DFT (PBEsol) gives rutile-type ZrO2 [P42/mnm] a stiffness matrix element C44 of 94.22 GPa, a maximum zone-centre vibrational frequency of the computational cell of 768.4 cm⁻¹ and a VRH Poisson's ratio of 0.305. As measured, ZrO2 (phase not stated) has a Poisson's ratio of 0.31 (298 K).

PET-MAD-S 1.6 (machine-learned potential) gives Hf₂Ir₆Sc₃Zr [C2/m] an E_f of -1.06 eV atom⁻¹.

HSE06 hybrid DFT gives Nb₄W [P1̄] a calculated band gap E_g of 0.00 eV.

DFT-LDA gives Al₃AsP₂ [I4̄m2] (remark: without LO-TO splitting) a maximum zone-center phonon frequency (no LO-TO splitting) of 446 cm⁻¹.

r2SCAN meta-GGA predicts that AlAu₂Hf [P6₃/mmc] has an E_f of -0.52 eV atom⁻¹.

DFT-LDA gives Br₃Ca₃P [Pm3̄m] (-0.5% strain applied along the [001] axis) (remark: doubtful) a direction-averaged optical dielectric constant of 5.528 and a mean long-wavelength refractive index of 2.351.

Stillinger-Weber (force field) predicts that HgZnSTe [I212121] (+1.5% uniaxial strain along [001], other dimensions held) has a strain energy of 1.650 meV/atom and a σ_uniaxial (tensile > 0) of 1.327 GPa.

r2SCAN meta-GGA predicts that Ba₄GeS₅ [I4] (under 2 GPa pressure) has a cell volume per atom of 29.9 Å³/atom.

rev-vdW-DF2 predicts that MoTe₂ [P6̄m2] (ε_biax = +3% in the (0001) plane) has a strain energy of 20.02 meV/atom and a half-trace of the in-plane stress tensor (compression negative) of 3.653 GPa.

HSE06 hybrid DFT predicts that Ge₂Mo₅Ti [P4̄m2] (remark: without LO-TO splitting) has a maximum zone-center phonon frequency (no LO-TO splitting) of 350 cm⁻¹.

SevenNet-l3i5 (machine-learned potential) gives AgNiO₂ [C2/m] (remark: doubtful: it relaxed to a cell whose proportions differ from the given one's by over 8%) a cell volume per atom of 11.2 Å³/atom. When AgNiO2 (R-3m) is measured, the volume is 11.45 Å³/atom (diffraction).

PBEsol+DMFT gives Ca₂Ni₂Zn [C2/m] a max. long-lived d moment (PM state) of 0.050 μB, a highest instantaneous on-site magnetic moment of the d electrons of 0.882 μB and a quasiparticle mass renormalization of 1.164.